DFT results

hexagonal LiRh (space group P-6m2), -3% biaxial strain in the (0001) plane
functional: DFT-PBEsol
strain perpendicular to the (0001) plane: 0.824 %

Mg2AsI (space group R3m), on the lattice of Mg2AsBr
functional: PET-OMat-S+D3(BJ) (machine-learned potential)
lowest zone-center optical phonon frequency (negative if imaginary): 42.85 cm-1

Ta4MoS10, sheet
functional: DFT-PBE
E_vac − E_F: 5.86 eV

hexagonal B2NAs (space group P-6m2)
functional: DFT (LDA)
remark: without LO-TO splitting
highest Γ-point phonon frequency: 1218 cm-1

trigonal InScO3 (space group P3m1), -1.2% biaxial strain in the (11-20) plane
functional: DFT-r2SCAN
V/N: 11.7 Å³/atom

orthorhombic Ge2N2O (space group Cmc21), +2.4% uniaxial strain along [001]
functional: PET-OMat-S (machine-learned potential)
V/N: 14.5 Å³/atom
experiment: unstrained Ge2N2O (Cmc21): volume = 13.68 Å³/atom (diffraction)

trigonal MnZnO2 (space group P3m1), spins alternating (10-10) planes
functional: PBE+U
remark: doubtful: it includes the strain energy of another functional's geometry
total energy relative to the ferromagnetically initialized calculation: -8.88 meV per Mn atom

CaO, at 3 GPa
functional: PBE+D3(BJ)
V/N: 13.4 Å³/atom
experiment: CaO (Fm-3m) at ambient pressure: volume = 13.95 Å³/atom (298 K, diffraction)

cubic WO3 (space group Pm-3m)
functional: DFT-PBE
arithmetic mean of the Voigt and Reuss shear moduli: 125.9 GPa
modulus of elasticity (Hill average): 319.8 GPa
total-energy difference E − E_P-421m: 27.41 meV per atom
Hill-averaged Poisson ratio: 0.270
speed of sound (longitudinal, polycrystalline): 7.654 km s⁻¹

trigonal Cs4WSeO6 (space group P3)
functional: PET-MAD-S 1.6 (machine-learned potential)
lowest zone-center optical phonon frequency (negative if imaginary): 32.73 cm-1

orthorhombic K2CoC2O6 (space group Fdd2)
functional: PBE+U
V/N: 15.6 Å³/atom

orthorhombic PdAgSn8 (space group C222)
functional: revPBE
electronic density of states near the Fermi level (within about 0.2 eV): 0.462 states/eV per atom